Within PET-MAD-S 1.6 (machine-learned potential), ordered InP0.4As0.6 (space group Imm2, No. 44) is found to have a θD^el of 247.6 K.

Nd3Mn11B4 (space group P6/mmm, No. 191) was studied in PBE, where its average volume per atom equals 14 A^3/atom.

Li2ClF (space group P4/mmm, No. 123) was studied in PBE, where its enthalpy of formation equals -2.2 eV/atom.

L12 Ag3Au (space group Pm-3m) was studied in PET-OMat-S (machine-learned potential), where its wavenumber of the lowest-lying optical phonon at the Brillouin zone centre (negative if imaginary) equals 90.62 cm^-1.

ordered Al0.4Sc0.6N (space group C2/m, No. 12) was studied in MACE-MPA-0 (machine-learned potential), where its wavenumber of the lowest-lying optical phonon at the Brillouin zone centre (negative if imaginary) equals 115.5 cm^-1.

MoSSe (space group P63mc) (-0.8% uniaxial strain along [1-100]) was studied in LDA, where its calculated energy gap equals 0.6 eV. In the lab, MoSSe (P3m1) shows an optical gap of 1.78 eV (film, 1 layer, 0 K, photoluminescence of the neutral exciton).

Within revPBE+D3(BJ), CuAu-ordered In0.5Ga0.5Sb (remark: doubtful: it includes the strain energy of another functional's geometry) is found to have a relative total energy (R-3m phase taken as zero) of -34.01 meV per atom.

Within r2SCAN, Ru2IrNiSi8 (space group P2/m, No. 10) (-1% (001) biaxial strain) is found to have a density of states within about 0.4 eV of the Fermi energy of 0.386 states/eV per atom, a strain-induced change in total energy of 1.179 meV per atom and an average in-plane stress (σxx + σyy)/2 (tensile > 0) of -1.065 GPa.

Within r2SCAN, ordered Cd0.5Zn0.5O (space group P1, No. 1) (remark: doubtful: it includes the strain energy of another functional's geometry) is found to have a ΔE relative to the P3m1 configuration of -24.44 meV per atom.

Within PBE0, SeS2 (space group C2, No. 5) ((010) biaxial strain, ε∥ = +2%, ε⊥ = 0) is found to have a calculated smallest direct gap of 2.864 eV.

Within PBEsol, t-HfO2 ((001) biaxial strain, ε∥ = -3%, ε⊥ = 0) (remark: without LO-TO splitting) is found to have a maximum zone-center phonon frequency (no LO-TO splitting) of 738 cm^-1. In the lab, unstrained HfO2 (P21/c) shows a highest zone-centre phonon of 773 cm⁻¹ (Raman scattering).

hexagonal LaBr3 (space group P63/m, No. 176) ((0001) biaxial strain, ε∥ = +2.4%, ε⊥ = 0) was studied in HSE06, where its calculated energy gap equals 4.6 eV. Measurements on unstrained LaBr3 (P63/m) find a band gap of 5.9 eV.

Sr2CaTi3O9 (space group P4/mmm, No. 123) (at a pressure of 1.5 GPa) was studied in AM05, where its electron effective mass equals 0.52 m₀.

Fe2Pb (space group P63/mmc) was studied in revTPSS, where its density of states within about 0.2 eV of the Fermi energy equals 0.880 states/eV per atom, its spin polarization ratio near the Fermi energy equals -64.40 % and its maximum local spin moment equals 2.654 μ_B.

ZrSi5C6 (space group P3m1, No. 156) was studied in PBEsol, where its average volume per atom equals 11 A^3/atom.

Within GFN1-xTB (tight binding), Nb2S5 (space group I4/mmm, No. 139) (at a pressure of 2 GPa) is found to have a density of states within about 0.2 eV of the Fermi energy of 0.658 states/eV per atom.

ordered Si1.5Ge0.5C (space group I-4m2, No. 119) was studied in vdW-DF, where its density of states within about 0.2 eV of the Fermi energy equals 0.193 states/eV per atom.

TaNb5N6 (space group Pmm2) (+1% biaxial strain in the (100) plane) was studied in PBEsol, where its maximum distance from Ta to its first-shell neighbors equals 2.222 angstrom and its strain along the (100) plane normal equals -0.661 %.

Ga2AlNAs2 (space group P3m1, No. 156) was studied in PBEsol, where its wavenumber of the lowest-lying optical phonon at the Brillouin zone centre (negative if imaginary) equals 53.87 cm^-1.

Au7Ag3Sn2Bi3 (space group P3m1, No. 156) was studied in PET-OMAD-S (machine-learned potential) (remark: without LO-TO splitting), where its maximum zone-center phonon frequency (no LO-TO splitting) equals 159 cm^-1.

Within SevenNet-0 (machine-learned potential), NiCuAl (space group P3m1, No. 156) is found to have an elastic stiffness c44 of 55.57 GPa, a ν_VRH of 0.363, a longitudinal wave velocity of the polycrystalline aggregate of 5.214 km/s, a polycrystalline shear wave velocity of 2.417 km/s and a θD^el of 348.8 K.

WMoSSe3 (space group Cm) (-1.6% biaxial strain in the (100) plane) was studied in PBE+D3(BJ), where its maximum distance from Mo to its first-shell neighbors equals 2.526 angstrom and its strain along the (100) plane normal equals 0.630 %.

Ca2OF2 (space group Cmmm, No. 65) (at a pressure of 1.5 GPa) was studied in LDA, where its calculated energy gap equals 2.8 eV.

ordered Sc0.25Al0.75N (space group P-43m, No. 215) was studied in PBEsol (remark: without LO-TO splitting), where its maximum zone-center phonon frequency (no LO-TO splitting) equals 708 cm^-1.